Calculated properties

Task: estimate the DFT-LDA result for trigonal Ti$_{3}$Nb$_{3}$C$_{4}$ (P3m1) (at the lattice parameters of Ti$_{3}$V$_{3}$C$_{4}$).
Answer: density of electronic states g(E) within roughly 0.2 eV on either side of the Fermi level 0.464 states/eV per atom

Q: What does PET-OMat-S (machine-learned potential) give for trigonal MoSi$_{3}$C$_{4}$ (P3m1)?
A: The VRH shear modulus G is 109.4 GPa, the E$_{Hill}$ is 279.3 GPa, the elastic modulus C$_{11}$ is 378.4 GPa, the elastic modulus C$_{12}$ is 126.5 GPa, the elastic modulus C$_{13}$ is 102.2 GPa and the elastic modulus C$_{33}$ is 455.6 GPa.

Task: estimate the r2SCANh result for Mn2TiMoO7 (Cm).
Answer: calculated band gap 1.36 eV

Q: What does WC give for rhombohedral CoAg (R$\bar{3}$m) (ferromagnetic (10$\bar{1}$1) sheets with alternating magnetization)?
A: The volume is 13.9 A^3/atom.

Q: What does GGA-PBEsol give for orthorhombic TiNbO$_{4}$ (Cmmm) (-0.75% strain applied along the [100] axis)?
A: The density of electronic states g(E) within roughly 0.2 eV on either side of the Fermi level is 0.571 states/eV per atom, the elastic strain energy is 0.943 meV atom⁻¹ and the stress along the uniaxial loading direction (positive for tension) is -3.507 GPa.

Q: What does GGA-PBE give for PbSn4SeTe4 (I4mm)?
A: The calculated smallest direct gap is 0.241 eV.

Q: What does r²SCAN give for cubic YZn (Pm$\bar{3}$m) (at the lattice parameters of LaZn)?
A: The density of electronic states g(E) within roughly 0.2 eV on either side of the Fermi level is 0.874 states/eV per atom and the mean Fermi velocity ⟨v$_{F}$⟩ is 4.227 10⁵ m/s.

Task: estimate the GGA-PBEsol result for NaRu3Si2 (P6/mmm).
Answer: ρ$_{calc}$ 6.681 g/cm³, mean nearest-neighbor separation 2.544 Å, lattice constant a 5.466 Å, c-axis length 3.673 Å and ⟨d⟩ from the Na site to its 20 NNs 3.290 Å

Q: What does DFT-LDA give for Sb2NAs (P-4m2)?
A: The density of electronic states g(E) within roughly 0.2 eV on either side of the Fermi level is 0.262 states/eV per atom and the mean Fermi velocity ⟨v$_{F}$⟩ is 4.521 10⁵ m/s.

Q: What does GFN1-xTB (tight binding) give for trigonal SiGe (P3m1) ((11$\bar{2}$0) in-plane biaxial strain of +3%) (remark: doubtful: so small a gap may close between the k-points)?
A: The calculated band gap is 0.02 eV.
Experimentally, Si0.5Ge0.5 (alloy, amorphous) has an optical gap of 1.45 eV (film, hydrogenated a-Si,Ge:H, about 50 at.% Ge, glow discharge, Tauc plot).

Task: estimate the GGA-PBEsol result for high-temperature hexagonal CsCuCl$_{3}$ (at 2 GPa).
Answer: density of electronic states g(E) within roughly 0.2 eV on either side of the Fermi level 1.141 states/eV per atom and maximum local spin moment 0.001 μ_B
Experiment gives CsCuCl3 (hexagonal, P6122) at ambient pressure an ordered moment of 0.58 μB (for Cu, 4.2 K).

Q: What does GGA-PBEsol give for orthorhombic SrRuO$_{3}$ (Imma) (at 5 GPa)?
A: The calculated band gap is 0.00 eV.
Experiment gives SrRuO3 (Pnma) at ambient pressure a band gap of 0 eV (a metal, no gap).

Q: What does AM05 give for TaW3Mo2 (Amm2) (+4.5% shear strain between [100] and [001])?
A: The calculated band gap is 0.00 eV.

Task: estimate the GFN1-xTB (tight binding) result for trigonal NbSi$_{7}$C$_{8}$ (P3m1).
Answer: volume 11.6 A^3/atom

Q: What does rev-vdW-DF2 give for rhombohedral MoSn$_{2}$S$_{6}$ (R$\bar{3}$) (under uniaxial strain of -1.5% in the [0001] direction, other dimensions fixed)?
A: The elastic strain energy is 0.472 meV atom⁻¹ and the stress along the uniaxial loading direction (positive for tension) is -0.497 GPa.

Task: estimate the GGA-PBEsol result for monoclinic PtCo$_{3}$GeSi$_{3}$ (Pm).
Answer: ⟨d⟩ from the Co site to its 10 NNs 2.517 Å

Task: estimate the SevenNet-0 (machine-learned potential) result for cubic MgIn$_{2}$N$_{2}$F$_{2}$ (F$\bar{4}$3m).
Answer: VRH shear modulus G 24.25 GPa, E$_{Hill}$ 65.97 GPa, elastic modulus C$_{11}$ 99.44 GPa, elastic modulus C$_{12}$ 68.42 GPa, elastic modulus C$_{44}$ 32.72 GPa and Poisson's ratio (Hill) 0.360

Q: What does GGA-PBE give for a two-dimensional structure of Sn$_{2}$ZrSe$_{6}$?
A: The valence band maximum below the vacuum level is 5.85 eV.

Task: estimate the GGA-PBEsol result for orthorhombic Fe$_{4}$Ni (Fmmm) ((001) in-plane biaxial strain of +1%).
Answer: maximum first-shell Ni–neighbour separation r$_{max}$ 2.437 Å and out-of-plane strain normal to (001) -0.815 %

Q: What does GGA-PBEsol give for tetragonal ScAlN$_{2}$ (P4/mmm)?
A: The formation energy per atom is -1.57 eV/atom.

Task: estimate the HSE result for monoclinic Pb$_{3}$HfTi$_{2}$O$_{9}$ (Pm).
Answer: calculated smallest direct gap 3.475 eV

Q: What does WC give for a two-dimensional structure of WMoSe$_{4}$ (uniaxially strained in-plane by +2.25%, normal to a shortest lattice vector)?
A: The electron affinity (EA) is 3.91 eV.

Task: estimate the GGA-PBEsol result for tetragonal Fe$_{2}$Co$_{2}$MnNi (P4/mmm) (at the lattice parameters of Fe$_{2}$Co$_{2}$PtNi).
Answer: total magnetic moment per atom 2.19 μ_B/atom

Task: estimate the PET-MAD-S 1.6 (machine-learned potential) result for γ-TiH (P42/mmc).
Answer: formation energy per atom -0.40 eV/atom